Calculated properties

rhombohedral cadmium dichloride (R-3m, no. 166), +0.75% uniaxial strain parallel to [1-100] by LAK => calculated Eg 4.30 eV; vs experimental value: unstrained CdCl2 (R-3m): band gap = 6.4 eV (single crystal, near-normal-incidence reflectance)
tetragonal GeSc2Se2Te2 (I-4m2, no. 119) by PBE => cell volume per atom 26.9 Å^3/atom
WMoO6 (Imma), -0.5% biaxial strain in the (100) plane by r2SCAN => a 7.491 Å, unit-cell edge length b 7.450 Å, lattice parameter c 7.999 Å, density 5.591 g/cm³, average distance from each atom to its closest neighbor 1.810 Å, shortest center-to-vertex distance in the Mo coordination polyhedron 1.720 Å
orthorhombic MnV2Cr3C8 (Pmm2, no. 25) by PBE => max. atomic spin moment ms 2.520 Bohr magnetons
hexagonal ordered Mo0.5W0.5S2 (P-6m2, no. 187) by PBE0@PBE => calculated smallest valence-to-conduction band gap at the same k-point 2.925 eV; vs experimental value: Mo0.5W0.5S2 (alloy, P63/mmc): smallest direct gap = 1.86 eV (300 K, A exciton transition energy, exciton binding not added)
cubic cadmium(II) sulfide (F-43m, no. 216), +2% [001] uniaxial strain, lateral dimensions fixed by PBEsol (remark: without LO-TO splitting) => top zone-centre optical mode 229 cm-1; vs experimental value: CdS (F-43m): highest zone-centre phonon = 246 cm⁻¹ (film, 4.1 nm, 100 K, in situ resonant Raman)
rhombohedral Nb3WMo3 (R3m, no. 160), biaxially strained by +3% in the (0001) plane, cell otherwise fixed by r2SCAN => average distance from each atom to its closest neighbor 2.735 Å, shortest center-to-vertex distance in the Nb coordination polyhedron 2.748 Å, maximum first-shell Nb–neighbour separation r_max 3.169 Å
ordered GaTe0.5Se0.5, sheet, uniaxial strain εyy = +1%, y in-plane and ⊥ shortest lattice vector by HSE06@PBE => calculated Eg 1.89 eV
rhombohedral YInN2 (R-3m, no. 166) by LDA => hole conductivity effective mass (directional harmonic mean) 0.612 m0
trigonal BAlP2 (P3m1, no. 156) by PBE (remark: doubtful) => low-frequency dielectric constant 10.8
monoclinic NaP2BiSe6 (P21, no. 4), +0.5% (001) biaxial strain by MACE-MPA-0 (machine-learned potential) => strain energy per atom 0.096 meV atom⁻¹, ⟨σ∥⟩ (tension positive) 0.111 GPa
karrooite (magnesium dititanate) (Cmcm, no. 63), +1% (100) biaxial strain by SCAN (remark: doubtful) => hole conductivity effective mass (directional harmonic mean) 1.116 m0
MgZr2O5 (Cmcm), at 5 GPa by PBEsol => average electron effective mass 1.46 m0
cubic boron monoarsenide (F-43m, no. 216), -2.4% (001) biaxial strain by RPBE => cell volume per atom 13.9 Å^3/atom; vs experimental value: unstrained BAs (F-43m): volume = 13.63 Å³/atom (diffraction)
tetragonal Ca2TiPbO6 (P4/mmm, no. 123) by SevenNet-0 (machine-learned potential) => formation enthalpy -2.26 eV/atom
CsCl-type SrCd by PBEsol => near-Fermi-level density of states (DOS, window half-width ≈ 0.2 eV) 0.686 states/eV per atom, ⟨vF⟩ 5.816 10⁵ m/s
GeSi2C2Sn (Imm2) by PBEsol => cell volume per atom 14.9 Å^3/atom
rhombohedral BaTiO3 (R3m), -1.5% biaxial strain in the (0001) plane by rigid-ion Morse (force field) (remark: doubtful) => strain energy per atom 7.130 meV atom⁻¹, ⟨σ∥⟩ (tension positive) -6.090 GPa
delta-TiH2 (Fm-3m) by LAK => formation enthalpy -0.49 eV/atom; vs experimental value: formation enthalpy = -144 kJ/mol (cubic, 298 K)
CdIn (Pm-3m) by rev-vdW-DF2 => cell volume per atom 25.1 Å^3/atom
Ti2O3 (R-3m), at 3 GPa by B3PW91 (remark: doubtful: the step to a band edge, which was taken from another method's bands, may not hold here) => calculated smallest valence-to-conduction band gap at the same k-point 2.417 eV
monoclinic SnGe3S2Se2 (Pm, no. 6), -0.8% (001) biaxial strain by rev-vdW-DF2 => cell volume per atom 23.1 Å^3/atom
trigonal Cu2ZnSiO4 (P-3m1, no. 164) by rigid-ion Morse (force field) => cell volume per atom 10.8 Å^3/atom
rhombohedral ordered Sc0.75Ga0.25N (R-3m, no. 166) by PBE => calculated Eg 0.52 eV